## CaPS₃, C dopant on a P site in a sheet, sublattice concentration 1/6
HSE06 results
remark: doubtful: the cell's symmetry or starting geometry may have kept it from a lower structure
calculated widest gap near the Fermi level: 2.550 eV
calculated gap between filled and empty levels: 1.055 eV
largest spin moment on one atom: 0.198 μB

## Pb3CdSnTe5 [Cm], Ag substituting for Pb (site 2 of 3), 1 in 9
HSE06 results
calculated widest gap near the Fermi level: 0.693 eV
calculated gap between filled and empty levels: 0.000 eV

## Al3B3P4As2 [Cm]
PBEsol results
calculated widest gap near the Fermi level: 0.314 eV
calculated gap between filled and empty levels: 0.314 eV

## Sn₅S₆Se₄ [P3m1], neutral S vacancy (site 5 of 6), 45 atoms/cell
HISS results
calculated widest gap near the Fermi level: 1.493 eV
calculated gap between filled and empty levels: 1.493 eV
experiment: undoped SnS1.2Se0.8 (alloy, P-3m1): optical gap 1.71 eV (300 K, piezoreflectance)

## Mo₃WSe₆Te₂ [P-6m2]
DD-RSH-CAM results
calculated widest gap near the Fermi level: 1.008 eV
calculated gap between filled and empty levels: 1.008 eV

## rhombohedral indium monoselenide, Li dopant on an In site (site 1 of 2), 25% Li doping
HSEsol results
calculated widest gap near the Fermi level: 1.004 eV
calculated gap between filled and empty levels: 1.004 eV
experiment: undoped InSe (layered bulk crystal, polytype not specified, R3m): band gap 1.35 eV (optical transmission)

## TlSbO₃ [R-3]
LDA results
calculated widest gap near the Fermi level: 2.453 eV
calculated gap between filled and empty levels: 2.453 eV

## Li2Cd2PSb [R3m]
HSE06 results
calculated widest gap near the Fermi level: 0.405 eV
calculated gap between filled and empty levels: 0.405 eV